Calculated properties

N12-SX gives CaAg₂S₂ (P-3m1, #164) a calculated band gap of 1.87 eV. HSE06 hybrid DFT gives the Hf₃RhPd₂Al₃(10-10) surface (P-62m, #189) (12.4 Å thick film) a density of states within about 0.2 eV of the Fermi level of 0.468 states/eV per atom. HSE06 hybrid DFT gives the ordered Hf₀.₅Ti₀.₅N(11-20) surface (R-3m, #166) (6.2 Å thick film) a density of states within about 0.2 eV of the Fermi level of 0.405 states/eV per atom. r2SCAN+rVV10 predicts that ordered SnZnTe₁.₂₅Se₀.₇₅ (Cmm2, #35) has a refractive index at 193 nm of 1.402 and an extinction coefficient at 193 nm of 2.056. TASK gives Sc₅SbTe₄ (I4/m, #87) a density of states within about 0.2 eV of the Fermi level of 0.657 states/eV per atom. DFT (PBEsol) gives WRu₃Al₂ (P4/mmm, #123) a density of states within about 0.2 eV of the Fermi level of 0.573 states/eV per atom, a shear modulus (Hill average) of 110.5 GPa, a Young's modulus (Hill average) of 288.4 GPa, an elastic constant C11 of 342.8 GPa, an elastic constant C12 of 173.1 GPa and an elastic constant C13 of 204.3 GPa. DFT (PBEsol) gives a (100)-oriented film of HfTi₂O (ca. 9 Å thick, in the ordered crystal's own setting, outermost Ti sites occupied by Ge) a mean distance to the nearest neighbour of 2.137 Å, a height between the outermost atoms of 7.241 Å and a distance from a replaced site to the nearest atom of the rest of the film of 2.308 Å. SevenNet-l3i5 (machine-learned potential) gives Sr₃PbZr₄Se₁₂ (Pm, #6) a formation energy of -1.45 eV per atom. HSE06+D3 predicts that SeO2 (Pmc21) has a median energy of the optical transitions of 9.161 eV. r2SCAN meta-GGA predicts that Cu substituting for Mg in Mg2AuAg (P4/mmm) (1 in 16) has a density of states within about 0.4 eV of the Fermi level of 0.265 states/eV per atom. RS-DDH gives Cu_Zn in wolframite-type ZnMoO₄ (1/4 substitution) (remark: doubtful) a calculated widest gap near the Fermi level of 2.971 eV. In the lab, undoped ZnMoO4 (P2/c) shows a band gap of 3.17 eV (powder, diffuse reflectance). r2SCAN+rVV10+SOC predicts that the GaAl₄N₂As₃(11-20) surface (R3m, #160) (7.3 Å thick film) (remark: doubtful: the cells may differ in a second way, such as a distortion that only some of them made, so their differences needn't come from the stated change) has an electron affinity of 3.55 eV.